DFT results

HSEsol predicts that AlAgTe$_2$ (I$\bar{4}$2d) (-3% biaxial strain in the (100) plane) has a calculated band gap of 2.04 eV. As measured, unstrained AlAgTe2 (I-42d) has a band gap of 2.27 eV (300 K, room-temperature measurement quoted from Tell et al.).
r2SCAN gives InPS (C2/m) (remark: doubtful: it includes the strain energy of another functional's geometry) an energy of formation of -0.37 eV/atom.
PBEsol gives AsKRb2 (P6_3/mmc, hexagonal) (biaxially strained by -0.5% in the (0001) plane) a calculated band gap of 0.00 eV.
PBEsol gives Sr2ZrPd3Sb4 (P-4m2) (remark: without LO-TO splitting) a top optical phonon of 215 cm-1.
PBEsol predicts that CdAuTlS$_2$ (P2/c) has a bulk modulus of 29 GPa.
EAM (force field) predicts that Cu$_3$Co$_4$ (I4/mmm) has a shear modulus (Hill average) of 59.02 GPa, a Young's modulus (Hill average) of 155.6 GPa, an elastic constant C11 of 252.2 GPa, an elastic constant C12 of 59.97 GPa, an elastic constant C13 of 120.0 GPa and an elastic constant C33 of 179.8 GPa.
r2SCAN gives Hf3ZrPd4Ge4 (Pm) a shortest distance from Hf to its first shell of neighbours of 2.753 Å and a longest distance from Hf to its first shell of neighbours of 3.487 Å.
PBEsol predicts that FrKCuAuTe2 (P3m1) has an energy of formation of -0.55 eV/atom.
LDA predicts that Bi$_2$TeI (R$\bar{3}$m) (-0.8% biaxial strain in the (0001) plane) has a calculated band gap of 0.00 eV.
PBEsol gives HfBa$_2$O$_4$ (I4/mmm) a lattice constant a of 4.136 Å, a lattice constant c of 13.33 Å, a density of 7.532 g/cm³, a mean distance to the nearest neighbour of 2.229 Å, a shortest distance from O to its first shell of neighbours of 2.068 Å and a longest distance from O to its first shell of neighbours of 2.092 Å.
r2SCAN gives K$_4$Ge$_4$As$_2$SbP (Cm) a mean electron mass of 0.13 m_e.
MGGAC gives ZnCd$_2$MgO$_4$ (Pmm2) a hole mass (harmonic mean over directions) of 0.974 m_e.
HSE12s predicts that C$_2$H$_{12}$Ga$_2$N$_2$ (P2$_1$/c) (at 0.5 GPa) has a calculated band gap of 6.08 eV.
HSE06 gives Mn$_2$Cd$_2$SeTe$_3$ (P3m1) a largest spin moment on one atom of 4.555 μB.
r2SCAN+rVV10 predicts that C$_8$H$_5$BrN$_4$ (P$\bar{1}$) (at 3 GPa) has a volume of 9.6 Å³/atom.
PBEsol+DMFT gives W$_4$VS$_9$Te (R3m) a calculated band gap of 0.00 eV.
PBEsol predicts that Au$_3$Pt$_2$ (R$\bar{3}$m) has a density of states within about 0.2 eV of the Fermi level of 0.452 states/eV per atom.
MACE-MPA-0 (machine-learned potential) predicts that Co$_2$Ni$_2$Ru$_3$ (C2/m) has a bulk modulus of 240 GPa.
HSE06+D3(BJ) gives C$_8$H$_6$I$_4$ (P$\bar{1}$) a calculated band gap of 3.34 eV.
PBEsol predicts that AlZnSr$_6$ (Fmmm) has a volume of 40.0 Å³/atom.
MACE-MPA-0 (machine-learned potential) gives BiInAu$_2$Ni (P3m1) an elastic constant C44 of 2.59 GPa, a Poisson's ratio (Hill average) of 0.458, a longitudinal speed of sound in a polycrystal of 2.433 km/s, a transverse speed of sound in a polycrystal of 0.680 km/s and an elastic Debye temperature of 80.79 K.
HSE06 gives CoTi (Pm$\bar{3}$m) a net moment of 0.46 μB/atom.
PBEsol predicts that Sn$_3$Mg$_4$S$_7$ (Imm2) (at 0.5 GPa) has a volume of 20.3 Å³/atom.
LDA predicts that NiK$_2$Cl$_5$ (I4mm) has a net moment of 0.12 μB/atom.